Simulation summary

Calculations on SnCd2S3 (Immm) with PET-OMAD-S (machine-learned potential) yield a mean atomic volume of 21 Å³/atom.
Calculations on UIr3B2 (P6/mmm) (+1.5% uniaxial strain along [0001], other dimensions held) with PBEsol+SOC yield a DOS within ~0.2 eV of EF of 1.008 states/eV per atom, a highest spin magnetic moment among all atomic sites of 1.568 Bohr magnetons and a maximum magnitude of the site-projected orbital moment of 1.596 Bohr magnetons.
With DFT-PBEsol, we obtain for Ni4PdAgIn6 (P2/m) a formation energy per atom of -0.2 eV atom⁻¹.
Calculations on La2NiSb (Pnma) (+1% uniaxial strain along [001]) with HSEsol yield a DOS within ~0.4 eV of EF of 0.602 states/eV per atom, an energy relative to the unstrained structure of 0.428 meV/atom and a uniaxial stress (tension positive) of 0.494 GPa.
Calculations on Ni3Mo (Pm-3n) with DFT-HSE06 (remark: without LO-TO splitting) yield a highest Γ-point phonon frequency of 408 cm-1.
Calculations on ZrTiPt2Si2 (P-4m2) with DFT-PBEsol (remark: doubtful) yield a static relative permittivity of 22.
With PET-OMat-S (machine-learned potential), we obtain for HgMn2C (R-3m) a formation energy per atom of 0.0 eV atom⁻¹.
Calculations on In5AuS4Se4 (P-42m) with DFT-PBEsol (remark: doubtful: the gap is so narrow that the bands may be inverted) yield a mh* (harmonic average over directions) of 0.286 m0.
With DFT-PBEsol, we obtain for In3Cd2ZnNb (C2/m) a DOS within ~0.2 eV of EF of 0.262 states/eV per atom.
With rSCAN, we obtain for Cu2Co2Hf3 (I4/mmm) (at 3 GPa) a theoretical band gap of 0.0 eV.
With GFN1-xTB (tight binding), we obtain for ZrSe3 (P21/m) (+1.5% shear strain between [010] and [100]) (remark: doubtful: it relaxed to a cell whose proportions differ from the given one's by over 8%) a theoretical band gap of 0.0 eV. In experiments on unstrained ZrSe3 (ZrSe3 type, P21/m), the optical gap is 1.25 eV.
With DD-RSH-CAM, we obtain for Al5InP2As4 (P3m1) (at 0.5 GPa) a theoretical Eg^dir of 1.959 eV.
With BLYP, we obtain for PtCoLaSi2 (P4/nmm) a DOS within ~0.2 eV of EF of 0.541 states/eV per atom, a near-EF spin polarization of 8.64 % and a highest spin magnetic moment among all atomic sites of 0.533 Bohr magnetons.
With DFT-r2SCAN, we obtain for Al5Ru4Ni (P3m1) a density ρ of 7.194 g/cm^3, a mean distance to the closest neighbouring atom of 2.567 Å, a unit cell dimension a of 2.782 Å, a unit-cell edge length c of 20.59 Å and a Ru-site bond length averaged over the 12 nearest neighbours of 2.694 Å.
Calculations on SbCl5 (P63/mmc) (at 1.5 GPa) with r2SCAN+D3(BJ) (remark: doubtful) yield a mh* (harmonic average over directions) of 3.177 m0.
Calculations on Mg3Hg2Se5 (R3m) with PBEsol+D3 yield a mh* (harmonic average over directions) of 0.150 m0.
With PET-OMat-S (machine-learned potential), we obtain for Sn2Cd3Se2Te3 (C2/m) a G_VRH of 17.33 GPa, a Hill-averaged Young's modulus of 43.48 GPa, a ν_VRH of 0.255, a longitudinal sound speed in the polycrystalline material of 2.857 km/s, a S-wave velocity of the polycrystalline material of 1.639 km/s and a Debye temperature from elastic constants of 177.0 K.
Calculations on Co4RuIrSc2C2 (I4/mmm) with SOGGA yield a total magnetic moment per atom of 0.1 Bohr magnetons per atom.
With vdW-DF-C09, we obtain for YBa4SbO8 (Cmmm) a mh* (harmonic average over directions) of 2.886 m0.
With MACE-MPA-0 (machine-learned potential), we obtain for grumiplucite (Bi2HgS4) (C2/m) a mean atomic volume of 27 Å³/atom. Experimentally, Bi2HgS4 (C2/m) has a volume of 25.32 Å³/atom (diffraction).
With vdW-DF-cx+SOC, we obtain for In2CuCo2 (I4/mmm) a highest spin magnetic moment among all atomic sites of 1.467 Bohr magnetons and a maximum magnitude of the site-projected orbital moment of 0.087 Bohr magnetons.
Calculations on Ni2ZrMg (P42/mmc) with PET-OMat-S (machine-learned potential) yield a mean atomic volume of 16 Å³/atom.
With r2SCAN+D4, we obtain for C14H20CuF12N2O2 (P2/c) a formation energy per atom of -0.8 eV atom⁻¹.
With DFT-r2SCAN, we obtain for CdGaSbSe (R3m) an elastic stiffness constant C13 of 30.01 GPa, an elastic stiffness constant C33 of 102.7 GPa, an elastic stiffness constant C44 of 20.53 GPa, a ν_VRH of 0.295, a longitudinal sound speed in the polycrystalline material of 3.930 km/s and a S-wave velocity of the polycrystalline material of 2.120 km/s.
With DFT-PBEsol, we obtain for coesite (SiO2) (C2/c) (+2% biaxial strain in the (100) plane) a theoretical band gap of 5.4 eV. Experiment gives unstrained SiO2 (quartz, P3121) a band gap of 9.0 eV (approximate).
With DFT-r2SCAN, we obtain for Au2CsPO4 (I-42m) a formation energy per atom of -1.3 eV atom⁻¹.
Calculations on FeCuCa2O3Se (P4/nmm) with PET-OMat-S (machine-learned potential) yield a G_VRH of 42.07 GPa, a Hill-averaged Young's modulus of 109.3 GPa, an elastic stiffness constant C11 of 157.0 GPa, an elastic stiffness constant C12 of 87.99 GPa, an elastic stiffness constant C13 of 56.83 GPa and an elastic stiffness constant C33 of 117.0 GPa.
With PET-OMAD-S (machine-learned potential), we obtain for In2AuNi2Cu (Cmmm) (-1.5% uniaxial strain along [001]) an energy relative to the unstrained structure of 1.925 meV/atom and a uniaxial stress (tension positive) of -2.502 GPa.
With mBJ, we obtain for Ga3Al5N8 (C222) (-0.75% uniaxial strain along [100]) a theoretical band gap of 3.7 eV.
Calculations on PtVHf2 (P4/mmm) with DFT-HSE06 yield a mean atomic volume of 18 Å³/atom.
Calculations on Cu5Hg (P-62m) with PET-MAD-S 1.6 (machine-learned potential) yield an elastic stiffness constant C44 of 44.10 GPa, a ν_VRH of 0.349, a longitudinal sound speed in the polycrystalline material of 3.941 km/s, a S-wave velocity of the polycrystalline material of 1.900 km/s and a Debye temperature from elastic constants of 269.6 K.
Calculations on W2Ta (Fd-3m) with DFT (LDA) yield a mean atomic volume of 17 Å³/atom.